| crystal | symmetry | system | theory | volume [Å³/atom] | experiment |
|---|---|---|---|---|---|
| Hg1 Mg1 Te3 Zn1 | C222, No. 21 | - | PET-MAD-S 1.6 (machine-learned potential) | 32.4 | - |
| Cd1 O6 Sc2 Sn1 | P$\bar{6}$m2, No. 187 | under 9 GPa pressure | MACE-MPA-0 (machine-learned potential) | 12.7 | - |
| AlB2-type scandium diboride | - | - | r2SCAN | 10.1 | volume 10.08 Å³/atom (diffraction) |
| SnSiO4 | Cmmm | - | PET-OMat-S (machine-learned potential) | 10.2 | - |